In experiments on BaFe2As2 (I4/mmm), the volume is 20.43 Å³/atom (293 K, diffraction). We ran DFT (PBE) on tetragonal BaFe2As2 (I4/mmm) (remark: doubtful) and found that its V/N is 19.8 A^3/atom. We ran DFT (PBE) on Mo1 Ti1 (Cmmm, No. 65) and found that its V/N is 16.1 A^3/atom. When Fe1 Mn1 (Pm-3m, No. 221) is calculated with r2SCAN meta-GGA (remark: doubtful), the V/N is 13.4 A^3/atom. When Ag1 In1 Ni1 (I4mm, No. 107) is calculated with RPBE, the V/N is 17.3 A^3/atom. When Al1 Ga4 Sb5 (Cm, No. 8) is calculated with DFT (PBE), the V/N is 30.2 A^3/atom. When Ge4 Si3 Sn1 (P-43m, No. 215) is calculated with GFN1-xTB (tight binding), the V/N is 24.1 A^3/atom. We ran DFT (PBEsol) on Al1 Cd1 Ga1 Te4 (C2, No. 5) and found that its V/N is 31.5 A^3/atom. Measurements on CoFe (Pm-3m) find a volume of 11.66 Å³/atom (diffraction). We ran vdW-DF on B2 CoFe and found that its V/N is 12.2 A^3/atom. We ran Stillinger-Weber (force field) on Hg1 Te2 Zn1 (R3m, No. 160) and found that its V/N is 30.9 A^3/atom. When Al1 In1 Se4 Tl2 (I-42m, No. 121) is calculated with r2SCAN meta-GGA, the V/N is 27.8 A^3/atom. We ran r2SCAN meta-GGA on Al2 Co1 Ni1 (P2_1, No. 4) and found that its V/N is 11.9 A^3/atom. In experiments on Ca2PI (R-3m), the volume is 29.75 Å³/atom (diffraction). We ran PET-MAD-S 1.6 (machine-learned potential) on Ca2PI (R-3m) and found that its V/N is 29.8 A^3/atom. In the lab, RuTe2 (Pa-3) shows a volume of 21.75 Å³/atom (diffraction). When cubic ruthenium ditelluride is calculated with DFT (PBEsol), the V/N is 21.8 A^3/atom. Experiment gives C1 I1 Y1 (C2/m) a volume of 24.03 Å³/atom (diffraction). When C1 I1 Y1 (C2/m, No. 12) is calculated with rev-vdW-DF2, the V/N is 24.4 A^3/atom. We ran PET-OMat-S (machine-learned potential) on Cd4 S1 Se2 Te1 (Amm2, No. 38) and found that its V/N is 30.5 A^3/atom. In experiments on SrBiO2Br (Cmcm), the volume is 20.88 Å³/atom (diffraction). When SrBiO2Br (Cmcm) is calculated with SevenNet-l3i5 (machine-learned potential), the V/N is 22.2 A^3/atom. We ran r2SCAN meta-GGA on rutile rhodium(IV) oxide and found that its V/N is 10.4 A^3/atom. As measured, YNbO4 (C2/c) has a volume of 12.22 Å³/atom (diffraction). When yttrium orthoniobate (YNbO4) (P2_1, No. 4) is calculated with SevenNet-0 (machine-learned potential), the V/N is 12.5 A^3/atom. When SiC (F-43m) is measured, the volume is 10.35 Å³/atom (diffraction). We ran DFT (PBE) on 3C-carborundum and found that its V/N is 10.6 A^3/atom. When Ca1 Ge1 Si1 (R3m, No. 160) is calculated with PET-OMat-S (machine-learned potential), the V/N is 23.5 A^3/atom. We ran DFT (PBEsol) on B2 C4 Sc3 Zr1 (Amm2, No. 38) and found that its V/N is 11.6 A^3/atom. We ran DFT (PBEsol) on Hf1 Mo2 Si4 Ti1 (C2/m, No. 12) and found that its V/N is 15.1 A^3/atom. In experiments on Mo4GaSe8 (F-43m), the volume is 20.20 Å³/atom (65 K, diffraction). We ran SevenNet-l3i5 (machine-learned potential) on cubic Mo4GaSe8 and found that its V/N is 21.0 A^3/atom. Measurements on ZrN (Fm-3m) find a volume of 11.99 Å³/atom (diffraction). We ran MACE-MPA-0 (machine-learned potential) on rock-salt ZrN (Fm-3m) and found that its V/N is 12.2 A^3/atom.